| Crystal | Space group | System | measured | Theory | Result |
|---|---|---|---|---|---|
| L10 ZnPt | P4/mmm, tetragonal | - | volume = 14.40 Å³/atom (diffraction) | PET-OMAD-S (machine-learned potential) | volume 13.9 Å³ per atom |
| Sn2GeSiO8 | P2, monoclinic | Sb_{Ge} defect, 1 of 4 replaced | - | MACE-MPA-0 (machine-learned potential) | substitution energy 1.30 eV |